DFT results

HZO (space group I41/a), (110) face, 3.6 Å thick film | PBE0@PBE | computed lowest direct band-gap energy E_dir: 6.364 eV
chalcopyrite silver gallium sulfide (space group I-42d), (110) face, 6.1 Å thick film | PBEsol (remark: doubtful: it includes the strain energy of another functional's geometry) | surface energy: 0.43 J/m^2
HfSn2SSe5, atomically thin sheet | HSE06 | ionisation energy: 6.39 eV
iron palladium (space group P63/mmc) | MEAM (force field) | volume per atom: 13.6 Å3/atom
MgZnO2, (110) slab, ~8 Å thick ({100} of the parent cubic lattice), outermost Zn replaced by Sn | HSE06@PBE | computed bandgap: 3.26 eV
lanthanum niobate (space group I41/a), (001) face, 5.9 Å thick film | PBE | ionisation energy: 6.82 eV
CuPt-ordered GaAlAs2 (space group R3m), (11-20) surface, 4.0 Å film | PBEsol | ionisation energy: 5.46 eV
CdZn2S2Se (space group P3m1), (11-20) face, 5.9 Å thick film | PBEsol | conduction band minimum below the vacuum level: 3.86 eV
L12 hafnium trialuminide | PBE (remark: doubtful: it includes the strain energy of another functional's geometry) | enthalpy of formation: -0.36 eV per atom [expt.: HfAl3 (I4/mmm): formation enthalpy -148 kJ/mol (give or take 0.021, at 300 K, by direct drop calorimetry)]
ZrSnTe (space group P4/nmm) | PBEsol (remark: doubtful) | average DOS within approximately ±0.2 eV of the Fermi level: 0.210 states/eV per atom
TiNbSi4 (space group Amm2), (010) face, 5.3 Å thick film | PBE | average DOS within approximately ±0.2 eV of the Fermi level: 0.683 states/eV per atom
BaPtSi3 (space group I4mm), neutral native Pt interstitial, 25 atoms/cell | r²SCAN | average DOS within approximately ±0.4 eV of the Fermi level: 0.296 states/eV per atom
GeSi3C3Sn (space group P3m1), N substituting for C (next to 4 Si), 8.33% N | r²SCAN | a: 3.386 Å | cell parameter along the c axis: 11.36 Å | average distance from the impurity site to the 4 nearest atoms: 2.021 Å | relative change in volume per atom: 0.102 %
CsTlAgTiF6 (space group F-43m) | SevenNet-l3i5 (machine-learned potential) (remark: doubtful: the cell and its end members may not have kept one structure) | alloy formation enthalpy from the Fm-3m parent compounds Tl2AgTiF6 and Cs2AgTiF6: -6.890 meV/atom
ferroelectric LiNbO3 (space group R3c) | PET-MAD-S 1.6 (machine-learned potential) | isotropic shear modulus μ (Hill approximation): 62.71 GPa | E_VRH: 157.7 GPa | second-order elastic constant C11: 193.7 GPa | second-order elastic constant C12: 55.62 GPa | second-order elastic constant C13: 63.36 GPa | second-order elastic constant C33: 224.3 GPa [expt.: shear modulus 66.2 GPa (trigonal, single crystal, 293 K, Hill average of single-crystal constants, adiabatic, resonance), Young's modulus 170 GPa, C11 203 GPa (single crystal, constant field), C12 53 GPa (single crystal, constant field), C13 75.2 GPa (single crystal), C33 243 GPa (trigonal, single crystal, 298 K, adiabatic)]
GePbCSn (space group P3m1), (11-20) face, 4.0 Å thick film | LDA (remark: doubtful: it includes the strain energy of another functional's geometry) | surface energy: 0.61 J/m^2